First-principles data

We ran DFT-r2SCAN on strontium indium nitride (Sr2In3N2) (space group C2/m, no. 12) and found that its formation energy per atom is -0.34 eV/atom.
When δ-AgV2O5 is calculated with r2SCAN+U, the formation energy per atom is -2.02 eV/atom.
We ran r2SCAN+U on MgVP2O6N (space group C2) and found that its formation energy per atom is -2.42 eV/atom.
We ran DFT-r2SCAN on W5Si2 (space group P4/nmm) and found that its formation energy per atom is -0.13 eV/atom.
When the Co-Pd compound Co4Pd5 (space group I4/mmm, no. 139) is calculated with DFT-r2SCAN, the formation energy per atom is 0.04 eV/atom.
When LaCuS2 (space group P3m1) is calculated with DFT-r2SCAN, the formation energy per atom is -1.57 eV/atom.
We ran DFT-r2SCAN on AlSi3N5 (space group P21) and found that its formation energy per atom is -1.27 eV/atom.
When MgScSbO5 (space group P21/c, no. 14) is calculated with r2SCAN+rVV10, the formation energy per atom is -2.70 eV/atom.
We ran r2SCAN+rVV10 on HfTi2Nb5Se12 (space group P321) and found that its formation energy per atom is -1.21 eV/atom.
When LiNi3O4 (space group Cmmm) is calculated with DFT-HSE06, the formation energy per atom is -1.49 eV/atom.
We ran r2SCAN+rVV10 on mercury gallium sulfide (Hg5Ga2S8) (space group I-4m2, no. 119) and found that its formation energy per atom is -0.41 eV/atom.
When gallium titanium nitride (GaTiN) (space group P4/mmm, no. 123) (no spin) is calculated with DFT-r2SCAN, the formation energy per atom is -1.13 eV/atom.
We ran DFT-r2SCAN on strontium rhenium oxide (SrReO3) (space group Cmc21, no. 36) and found that its formation energy per atom is -2.30 eV/atom.
We ran r2SCAN+rVV10 on silver zinc indium telluride (AgZn2InTe4) (space group I-4, no. 82) and found that its formation energy per atom is -0.42 eV/atom.
When Cu2SeO6 (space group P-1) is calculated with r2SCAN+rVV10, the formation energy per atom is -0.63 eV/atom.
We ran r2SCAN+U on MnOs2O6 (space group P-31m) and found that its formation energy per atom is -1.38 eV/atom.
When ordered In0.5Ga1.5S3 (space group P1, no. 1) is calculated with r2SCAN+rVV10, the formation energy per atom is -0.80 eV/atom.
When niobium technetium oxide (Nb3TcO10) (space group C2/m, no. 12) is calculated with DFT-r2SCAN, the formation energy per atom is -2.50 eV/atom.
We ran DFT-r2SCAN on Mn2AlGe2 (space group P63/mmc) and found that its formation energy per atom is 0.04 eV/atom.
We ran DFT-r2SCAN on lithium iron ruthenium oxide (Li2Fe2Ru2O9) (space group Pbcn, no. 60) and found that its formation energy per atom is -1.52 eV/atom.
When Hf3P2S3 (space group P2/m, no. 10) is calculated with r2SCAN+rVV10, the formation energy per atom is -1.49 eV/atom.
When cesium scandium sulfide (CsScS2) (space group C2/c, no. 15) is calculated with DFT-HSE06, the formation energy per atom is -1.79 eV/atom.
When strontium vanadium oxide (Sr3VO6) (space group Cmc21, no. 36) is calculated with DFT-r2SCAN, the formation energy per atom is -2.87 eV/atom.
We ran DFT-r2SCAN on barium gadolinium oxide (BaGdO) (space group P21/c, no. 14) and found that its formation energy per atom is -2.02 eV/atom.
We ran HSE06+D3 on PdTe2O5 (space group C2/c) and found that its formation energy per atom is -0.81 eV/atom.
When nickel thallium bismuth sulfide (Ni3TlBiS2) (space group R-3m, no. 166) is calculated with DFT-r2SCAN, the formation energy per atom is -0.30 eV/atom.
When Sc2Te2S (space group P-1, no. 2) is calculated with r2SCAN+rVV10, the formation energy per atom is -1.68 eV/atom.
When francium dysprosium aluminum oxide (FrDy2AlO5) (space group P212121, no. 19) is calculated with DFT-r2SCAN, the formation energy per atom is -3.17 eV/atom.
When AlZr3N5 (space group P21/m) is calculated with DFT-r2SCAN, the formation energy per atom is -1.72 eV/atom.
We ran r2SCAN+rVV10 on copper(II) selenide (space group R-3m, no. 166) and found that its formation energy per atom is -0.12 eV/atom. Experimentally, CuSe (P63/mmc) has a formation enthalpy of -39.6 kJ/mol (at 298 K, by calorimetry).
We ran r2SCAN+rVV10 on KGa2Te6Cl9 (space group P1, no. 1) and found that its formation energy per atom is -0.98 eV/atom.
We ran r2SCAN+rVV10 on Mg5CBi2 (space group Cmcm, no. 63) and found that its formation energy per atom is -0.15 eV/atom.